Experimentally, C2Cr2V (Cmcm) has a volume of 9.27 Å³/atom (diffraction). At the r²SCAN level, C2Cr2V [Cmcm] shows a volume of 10 Å³ per atom.
At the HSE06+D3 level, As4SiSnZn2 [I-42m] shows a volume of 22 Å³ per atom.